First-principles data

Formula, Space group, experiment, Method, Average volume per atom [Å^3/atom]
C10Ca2Mg7N20Tc, "P-3m1, No. 164", -, DFT (r2SCAN), 11
AgBiO4Ru, "P21, No. 4", -, r2SCAN+rVV10, 13
LiO4V3, "P4122, No. 91", -, r2SCAN+U, 9
Sr3YScAs4, P21/m, -, DFT (r2SCAN), 30
Fe3In5O12, "P-6m2, No. 187", -, DFT (r2SCAN), 12
CrF7W, "P-1, No. 2", -, r2SCAN+U+rVV10, 12
CuLiSiTe4Tl2, "P1, No. 1", -, r2SCAN+rVV10, 28
Ga5RuO4, C2/m, -, DFT (r2SCAN), 12
O6SeSr2Zn, "P63/mmc, No. 194", -, DFT (r2SCAN), 13
BeGe2P2, "I-4m2, No. 119", -, r2SCAN+rVV10, 18
Au2CSe, Pc, -, r2SCAN+rVV10, 18
Ni2Rh2Zn, "I4/mmm, No. 139", -, DFT (r2SCAN), 13
Fe2NiO6Si, "P21/c, No. 14", -, hybrid DFT (HSE06), 11
FeKO2, "I-42d, No. 122", FeKO2 (Pbca): volume = 15.55 Å³/atom (diffraction), DFT (r2SCAN), 16
In2SbTe5, "Cm, No. 8", -, r2SCAN+rVV10, 34
IrO7V2, "I4/mcm, No. 140", -, r2SCAN+rVV10, 12
C2In4Ni, "P-3, No. 147", -, DFT (r2SCAN), 19
CaIrO4, "C2/c, No. 15", -, DFT (r2SCAN), 12
Mn2S5Sc2, "C2221, No. 20", -, r2SCAN+rVV10, 20
AsSb, "R-3m, No. 166", -, r2SCAN+D4, 26
AtCrTe, "I41md, No. 109", -, r2SCAN+rVV10, 31
C3Hf2Mo2, "C2/m, No. 12", -, DFT (r2SCAN), 13
MnTa2O6, P42/mnm, MnTa2O6 (Pbcn): volume = 11.71 Å³/atom (diffraction), r2SCAN+U, 12
Cu2GeO6Zr, "I4/mmm, No. 139", -, DFT (r2SCAN), 12
Mg2PdPt, Fm-3m, -, DFT (r2SCAN), 16
BiSe2, "C2/m, No. 12", -, r2SCAN+D4, 30
Fe3N, "P4mm, No. 99", Fe3N (P6322): volume = 10.58 Å³/atom (diffraction), DFT (r2SCAN), 14
Cu3LaO6, "P-1, No. 2", -, DFT (r2SCAN), 11
La2NaNb6O36Te3W3, "P-3m1, No. 164", -, DFT (PBEsol), 14
CuLa5O15Ti3, "P3c1, No. 158", -, r2SCAN+U, 12
wurtzite AsGa, "P63mc, No. 186", AsGa (F-43m): volume = 22.59 Å³/atom (diffraction), r2SCAN+rVV10, 22
ordered ZnBeSe1.5S0.5, "C2, No. 5", -, DFT (r2SCAN), 19